Ga₃Fe₁₃ (space group Amm2) by r2SCAN+DMFT at 600 K with a fixed double counting -> sensitivity of the electrical resistivity to a factor-of-ten decrease in the assumed scattering rate 4 %, paramagnetic PF (DMFT, 600 K) 0.1 μW/(cm K²), electronic thermal conductivity κe in the paramagnetic state at 600 K from DMFT 11.2 W/(m·K)
PdHf₄C₃ (space group P6₃/mmc) by r2SCAN+rVV10 -> B0 207 GPa
Sm2PdGa3 (space group Cm) by r²SCAN -> modulus of elasticity in shear 46 GPa, modulus of elasticity in tension 116 GPa
Re₂W₃Hf₂ (space group I4/mmm), spin-orbit: if heavy by the Boltzmann equation for a metal (r2SCAN, scaled by Ziman's formula, with PBEsol's spin-orbit correction) -> r2SCAN Ziman electron-phonon resistivity at 77 K, SOC-corrected where applicable 1.84 μΩ-cm
ZnSO₄ (space group Cmcm) by r2SCAN+U -> formation energy -1.67 eV atom⁻¹; vs experimental value: ZnSO4 (orthorhombic, Pnma): formation enthalpy = -978.2 kJ/mol (298 K)
Mg2TaN2 (space group P-3m1) by r2SCAN+rVV10 -> calculated band gap Eg 0.00 eV
Bi2CdO2Se2 (space group P-4m2), temperature: 300 by r2SCAN+rVV10 -> phonon thermal conductivity along the c axis at room temperature from r2SCAN Boltzmann transport calculations 0.62 W/(m·K)
La2GdO3 (space group P-3m1), (10-11) surface by r²SCAN -> E_surf 1.01 J/m²
HfBeBi (space group P4/nmm) by r2SCAN+rVV10, from the Fermi surface -> ⟨ωp⟩ 4.53 eV
M-TaYO₄ by HSE -> calculated band gap Eg 5.74 eV; vs experimental value: band gap = 5.0 eV (transmittance)
L12 Rh₃Ti, (1 0 0) face by r²SCAN -> E_surf 2.59 J/m²
GaSc₃O₆ (space group Cmc2₁) by r²SCAN -> LTC in the direction of easiest heat flow at room temperature from the phonon Boltzmann equation at the r2SCAN level 5.59 W/(m·K)